Ca2PbSnF8 (P4mm) / r2SCAN+rVV10 (remark: doubtful: it includes the strain energy of another functional's geometry) / formation energy: -3.30 eV per atom
CsInO2 (P63/mmc) / HSE06@PBE / calculated smallest direct gap: 3.597 eV
LuYO3 (P3m1) / GW (G0W0 from PBE) (remark: doubtful) / calculated smallest direct gap: 4.390 eV
tetragonal Sr2NiMoO6 / DFT-r2SCAN / largest spin moment on one atom: 1.670 μB; vs expt.: ordered moment = 1.88 μB (for Ni, at 20 K, by neutron diffraction, on a powder)
PbSnSeTe (R3m), -2.4% isotropic strain within the (0001) plane / TPSS / volume: 30.4 Å³ per atom
CrTaSe4 (P-6m2) / DFT (LDA) (remark: doubtful: it includes the strain energy of another functional's geometry) / formation energy: -0.62 eV per atom
SrPbNb2O6 (P4/mmm) / DFT-PBEsol (remark: without LO-TO splitting) / highest zone-center phonon: 638 cm⁻¹
CoPbH3 (Cmcm) / r2SCAN+rVV10 / formation energy: 0.28 eV per atom
Hf2TiGeO8 (P2), -0.75% uniaxial strain along [001] / DFT-r2SCAN / longest distance from Hf to its first shell of neighbours: 2.107 Å / mean transverse strain: 0.261 %
ScAl3O6 (R3), +3.6% strain along [0001], no Poisson relaxation / MACE-MPA-0 (machine-learned potential) / energy relative to the unstrained cell: 12.21 meV/atom / uniaxial stress, positive in tension: 11.36 GPa
In3GaP4 (Cm), +1.5% isotropic strain within the (001) plane / HSE06@PBE / calculated band gap: 1.00 eV; vs expt.: In0.75Ga0.25P (P63mc): band gap = 1.6 eV (nanostructure, 10 K, photoluminescence assigned to band-to-band emission)
TiPt2Se3S3, sheet / DFT (LDA) (remark: doubtful) / work function: 5.54 eV
h-BN, +1.5% [0001] uniaxial strain / non-SCC DFTB+LJ (tight binding) / calculated band gap: 3.46 eV; vs expt.: unstrained BN (hexagonal, P63/mmc): band gap = 6.4 eV (approximate)
Ta2VMoP4 (Pm) / PET-OMat-S (machine-learned potential) / shear modulus (Hill average): 95.62 GPa / Young's modulus (Hill average): 240.3 GPa / Poisson's ratio (Hill average): 0.257 / longitudinal speed of sound in a polycrystal: 5.812 km/s / transverse speed of sound in a polycrystal: 3.326 km/s / elastic Debye temperature: 444.2 K
Li3Au (Fm-3m) / DFT-PBEsol (remark: doubtful) / lattice constant a: 6.256 Å / mean distance to the nearest neighbour: 2.709 Å; vs expt.: a = 6.302 Å (Fe3Al type (D0_3))
Hf3Nb5N8 (Fmm2), under biaxial strain of +3% in the (001) plane, other dimensions fixed / DFT-PBE (remark: doubtful: the average over energy may be far from the value at the Fermi level itself, and can even change the other way) / density of states within about 0.4 eV of the Fermi level: 0.350 states/eV per atom
SnGeSi2O8 (Imm2), at 5 GPa / DFT-PBE / calculated band gap: 2.86 eV
Ti2Pt2SiGe (P-4m2) / PET-OMAD-S (machine-learned potential) / volume: 16.9 Å³ per atom
Ge3C (R3m) / LAK / density of states within about 0.2 eV of the Fermi level: 0.117 states/eV per atom
SiTi (I-4m2), on the lattice of SiSn / optB86b-vdW / density of states within about 0.2 eV of the Fermi level: 0.522 states/eV per atom / mean Fermi velocity: 2.964 10⁵ m/s
Ge2Sb2Se2Te3 (Cm), +0.75% isotropic strain within the (100) plane / DFT-r2SCAN / energy relative to the unstrained cell: 2.548 meV/atom / mean in-plane stress, positive in tension: 0.948 GPa
ZrPtSe4 (P2/c), under biaxial strain of +1% in the (100) plane, other dimensions fixed / HSE06@PBE / calculated band gap: 0.83 eV
BaCaTi2O6 (Fm-3m) / DFT-PBEsol (remark: doubtful) / hole mass (harmonic mean over directions): 0.920 m_e
HfTi3Si4 (Pm), +2% biaxial strain in the (001) plane, other dimensions held / DFT-r2SCAN / density of states within about 0.2 eV of the Fermi level: 0.272 states/eV per atom